Crystal	Symmetry	System	observed	Theory	Result
Bi2Sb2S3Te3	-	nanosheet	-	r2SCAN	unit-cell parameter a 4.155 Å; lattice parameter b 7.112 Å; vertical distance between the top and bottom atoms 7.737 Å
YAsO	Cm	S_O center, 1 out of 10	-	PBEsol	unit-cell parameter a 5.594 Å; lattice parameter b 14.22 Å; lattice constant c 4.029 Å; average distance from the dopant site to its 4 nearest neighbors 2.513 Å; relative change in volume per atom 3.678 %
CoRuV6	Pm-3	Cu_Co center, 1 out of 4	-	r2SCAN	unit-cell parameter a 4.693 Å; average distance from the dopant site to its 12 nearest neighbors 2.651 Å; relative change in volume per atom 0.509 %
MoWTi2Te8	Pmm2	Nb_Mo center, 1 out of 4	-	rVV10	unit-cell parameter a 3.679 Å; lattice parameter b 13.89 Å; lattice constant c 6.452 Å; average distance from the dopant site to its 6 nearest neighbors 2.832 Å; relative change in volume per atom 0.496 %
In2Zn2MgO6	Cm	-	-	PBEsol	unit-cell parameter a 5.926 Å; lattice parameter b 3.422 Å; lattice constant c 13.95 Å; volumetric mass density 5.702 g cm⁻³; mean nearest-neighbor separation 2.006 Å; avg. distance from In to its 5 NNs 2.142 Å
CuMgCa	Pbcm	-	-	r2SCAN	unit-cell parameter a 5.795 Å; lattice parameter b 7.844 Å; lattice constant c 6.065 Å
wurtzite ZnS	-	Te_S center, 25% Te doping	-	HSE06	unit-cell parameter a 3.963 Å; lattice constant c 6.500 Å; average distance from the dopant site to its 4 nearest neighbors 2.581 Å; relative change in volume per atom 10.59 %
HgPbBaO2Br2	Cm	Cu_Hg center, 1 out of 4	-	r2SCAN	unit-cell parameter a 11.95 Å; lattice parameter b 4.148 Å; lattice constant c 8.270 Å; average distance from the dopant site to its 2 nearest neighbors 1.845 Å; relative change in volume per atom -1.573 %
Ag2CdSnSe4	Pm	Cl substituting for Se (site 1 of 4), 6.25% Cl	-	r2SCAN	unit-cell parameter a 7.021 Å; lattice parameter b 4.338 Å; lattice constant c 7.445 Å; average distance from the dopant site to its 4 nearest neighbors 2.763 Å; relative change in volume per atom 0.231 %
stannite Cu2CdGeSe4	I-42m	Hg substituting for Cd, 1 in 5	-	r2SCAN	unit-cell parameter a 5.776 Å; lattice constant c 11.08 Å; average distance from the dopant site to its 4 nearest neighbors 2.683 Å; relative change in volume per atom 0.127 %
Ba3MgO	Pm-3m	Zn substituting for Mg, 1 in 8	-	r2SCAN	unit-cell parameter a 5.573 Å; average distance from the dopant site to its 12 nearest neighbors 3.891 Å; relative change in volume per atom -0.881 %
ZnPd3O6	Cmmm	-	-	r2SCAN	unit-cell parameter a 7.118 Å; lattice parameter b 9.903 Å; lattice constant c 3.113 Å
tetragonal InAgSe2	-	Co_In center, 1 out of 8	-	r2SCAN	unit-cell parameter a 6.083 Å; lattice constant c 11.83 Å; average distance from the dopant site to its 4 nearest neighbors 2.389 Å; relative change in volume per atom -2.492 %
Al3Ag2	C2/m	-	-	r2SCAN	unit-cell parameter a 4.902 Å; lattice parameter b 13.85 Å; lattice constant c 3.020 Å; volumetric mass density 6.038 g cm⁻³; mean nearest-neighbor separation 2.726 Å; avg. distance from Ag to its 12 NNs 2.864 Å
Ba4TeSeI2	Cmmm	-	-	r2SCAN	unit-cell parameter a 9.752 Å; lattice parameter b 13.79 Å; lattice constant c 4.865 Å; volumetric mass density 5.127 g cm⁻³; mean nearest-neighbor separation 3.398 Å; avg. distance from Se to its 6 NNs 3.352 Å
Ba2GeP2	P2_1/c	B_Ge center, 1 out of 8	-	r2SCAN	unit-cell parameter a 8.584 Å; lattice parameter b 9.591 Å; lattice constant c 7.493 Å; average distance from the dopant site to its 3 nearest neighbors 2.002 Å; relative change in volume per atom -1.171 %
Heusler GaNi2Sc	-	-	a = 6.025 Å	r2SCAN	unit-cell parameter a 5.987 Å; volumetric mass density 7.181 g cm⁻³; mean nearest-neighbor separation 2.593 Å; shortest interatomic distance 2.593 Å
ZnCaAsCl	-	Te_Cl center in a sheet, 1 out of 8	-	r2SCAN	unit-cell parameter a 4.133 Å; vertical distance between the top and bottom atoms 10.40 Å; average distance from the dopant site to its 3 nearest neighbors 2.984 Å; relative change in area per atom 0.000 %
epsilon-Ti2N	P4_2/mnm	substitutional vanadium on the Ti site, 25% V doping	-	r2SCAN	unit-cell parameter a 4.868 Å; lattice constant c 2.987 Å; average distance from the dopant site to its 3 nearest neighbors 1.998 Å; relative change in volume per atom -3.865 %
Sr2HfTiO6	C2/m	V substituting for Ti, 1 in 4	-	HSE06	unit-cell parameter a 9.735 Å; lattice parameter b 5.648 Å; lattice constant c 5.668 Å; average distance from the dopant site to its 6 nearest neighbors 1.936 Å; relative change in volume per atom -0.435 %
Li2Mg2BiAs	P-4m2	In substituting for Mg, 1 in 8	-	r2SCAN	unit-cell parameter a 4.585 Å; lattice constant c 6.549 Å; average distance from the dopant site to its 10 nearest neighbors 3.109 Å; relative change in volume per atom 2.100 %
antifluorite Na2Se	-	As_Se center, 1 out of 8	-	r2SCAN	unit-cell parameter a 6.792 Å; average distance from the dopant site to its 8 nearest neighbors 2.976 Å; relative change in volume per atom 1.122 %
Cu3NiPt2	I4_1/amd	-	-	r2SCAN	unit-cell parameter a 3.714 Å; lattice constant c 22.06 Å; volumetric mass density 13.96 g cm⁻³; mean nearest-neighbor separation 2.569 Å; shortest interatomic distance 2.559 Å
Os3Ag3K3I2Cl16	P1	near configuration	-	PBEsol	unit-cell parameter a 8.656 Å; lattice parameter b 9.872 Å; lattice constant c 9.873 Å; shortest I···I pair distance d_min 3.714 Å